How well do first-principles methods describe TbTe3 (Cmcm)?

Formation energy: calculated: r2SCAN+rVV10 -1.102 eV/atom; rev-vdW-DF2 -0.958 eV/atom | expt.: -386.7 kJ/mol, or -1.002 eV/atom (formation enthalpy, powder, 298 K, EMF of concentration cells)
Debye temperature: calculated: r2SCAN+rVV10 195 K | expt.: 180 K (approximate value)